rhombohedral Fe3IrSi4 (R3) / PET-OMat-S (machine-learned potential) / average volume per atom 11.7 A^3/atom
triclinic C30H32N2O2 (P-1), under 4 GPa / PET-MAD-S 1.6+D3(BJ) (machine-learned potential) / average volume per atom 7.1 A^3/atom; vs measured: C30H32N2O2 (P-1) at ambient pressure: volume 9.14 Å³/atom (293 K, diffraction)
tetragonal MgPbHg2Te4 (I-42m) / DFT (PBEsol) / average volume per atom 37.1 A^3/atom
cubic Ti6AuIn (Pm-3), under 1.5 GPa / PET-OMat-S (machine-learned potential) / average volume per atom 17.1 A^3/atom
rhombohedral Cd3Be2Se3Te2 (R3m), under 4 GPa / DFT (PBEsol) / average volume per atom 19.9 A^3/atom
monoclinic C6F4Cl2 (P21/c) / PET-MAD-S 1.6+D3(BJ) (machine-learned potential) / average volume per atom 15.2 A^3/atom
rhombohedral YNiCuZn (R3m), uniaxial strain ε = -1% along [11-20] / CHGNet 0.3.0 (machine-learned potential) / average volume per atom 17.1 A^3/atom
monoclinic NdGdBiSb3 (C2/m) / PBE+U / average volume per atom 29.7 A^3/atom
tetragonal BeHgSiSe4 (I-4) / PET-OMAD-S (machine-learned potential) / average volume per atom 22.8 A^3/atom
orthorhombic WAlO4 (Cmmm) / PET-OMAD-S (machine-learned potential) / average volume per atom 9.9 A^3/atom; vs measured: WAlO4 (C2/m): volume 9.78 Å³/atom (diffraction)
tetragonal trinickel phosphide / DFT (PBEsol) / average volume per atom 10.6 A^3/atom; vs measured: volume 10.98 Å³/atom (diffraction)
monoclinic Rh3Ru5 (P2/m) / DFT (r2SCAN) / average volume per atom 13.6 A^3/atom
cubic TaZn7 (Fm-3m) / DFT (PBEsol) / average volume per atom 14.5 A^3/atom
orthorhombic CoNi5Si6 (Pmm2) / DFT (PBEsol) / average volume per atom 11.2 A^3/atom
tetragonal Pd5Ag2Te (I4mm) / hybrid DFT (HSE06) / average volume per atom 16.6 A^3/atom
Sc3Pd2Hg (P4/mmm) / HSE12s / average volume per atom 19.2 A^3/atom
monoclinic MgAgScSe3 (Cm) / PET-OMat-S+D3(BJ) (machine-learned potential) / average volume per atom 26.7 A^3/atom
tetragonal Cu2MnGaSe4 (I-42m) / MACE-MPA-0 (machine-learned potential) / average volume per atom 22.7 A^3/atom
pyrite-type lead dioxide / DFT (PBEsol) / average volume per atom 12.8 A^3/atom; vs measured: PbO2 (P42/mnm): volume 13.88 Å³/atom (diffraction)
VNiGe (P-6m2) / SevenNet-l3i5 (machine-learned potential) / average volume per atom 12.9 A^3/atom
orthorhombic Sn2Si4C5Ge (Pmm2) / PET-OMat-S (machine-learned potential) / average volume per atom 13.7 A^3/atom
orthorhombic MgIr2Sn2 (Pmmn) / DFT (r2SCAN) / average volume per atom 18.8 A^3/atom
Rb2NbVS4 (P-6m2) / TM / average volume per atom 20.1 A^3/atom
tetragonal Pt5CuP (P4/mmm), uniaxial strain ε = -2.4% along [100] / DFT (PBEsol) / average volume per atom 14.5 A^3/atom